Compound, Space group, System, Theory, Volume [Å³ per atom], experiment
Zn6CdMgS8, P-42m, -, SevenNet-0 (machine-learned potential), 21.3, -
Cd2MgS2Se, P3m1, -, DFT (PBEsol), 25.0, -
HfSSe, R3m, -, PBE+D3(BJ), 22.9, -
hollandite-type Ir4KO8, I4/m, under biaxial strain of -2% in the (001) plane, DFT (PBE), 12.2, "unstrained Ir4KO8 (I4/m): volume = 12.23 Å³/atom (110 K, diffraction)"
Ca2InTaO6, P4/mmm, -, MACE-MPA-0 (machine-learned potential), 13.8, -
AlYScN3, P3m1, -, MACE-MPA-0+D3(BJ) (machine-learned potential), 11.2, -
RbLuSe2, R-3m, -1.5% uniaxial strain along [0001], DFT (PBEsol), 28.6, "unstrained RbLuSe2 (R-3m): volume = 29.06 Å³/atom (153 K, diffraction)"
Zn5MgO6, P3m1, +3% axial strain in the [1-100] direction, rigid-ion Morse (force field), 11.7, -
BiLi2SbO4, Pmma, -, PET-OMAD-S (machine-learned potential), 13.1, -
lonsdaleite (C), -, -, DFT (PBEsol), 5.6, volume = 5.56 Å³/atom (diffraction)
GeSnF4, P4/nmm, -, rev-vdW-DF2, 15.2, -
Mo2SiGe3, Pm, under biaxial strain of +2% in the (001) plane, DFT (PBEsol), 15.6, -
MoWSi4, C2/m, -1% axial strain in the [100] direction, PET-OMat-S (machine-learned potential), 13.5, -
Nb2Hf3N5, R-3m, +0.5% axial strain in the [1-100] direction, r2SCAN meta-GGA, 11.2, -
NbN, P6_3mc, 3 GPa, PET-MAD-S 1.6 (machine-learned potential), 12.9, NbN (Fm-3m) at ambient pressure: volume = 10.50 Å³/atom (diffraction)
CdZn3S4, Pm, -1.6% biaxial strain in the (100) plane, DFT (PBEsol), 20.1, -
Re2PtGa, Pmmm, -, MACE-MPA-0 (machine-learned potential), 14.9, -
Al4PAs2Sb, Pm, -, DFT (PBEsol), 23.7, -
Al2InYO6, R32, -, DFT (PBEsol), 10.0, -
TiNb, R-3m, at 5 GPa, DFT (PBE), 17.4, -
BaNaF3, Pm-3m, -, r2SCAN meta-GGA, 15.0, -
WLa2O6, P2_12_12_1, -, SevenNet-0 (machine-learned potential), 15.3, "WLa2O6 (Pmn21): volume = 15.04 Å³/atom (298 K, diffraction)"
Sn2Si3Ge5, I-4m2, -, DFT (PBEsol), 23.9, -
PtMg2O4, Imma, -1.5% axial strain in the [001] direction, PET-MAD-S 1.6 (machine-learned potential), 11.0, -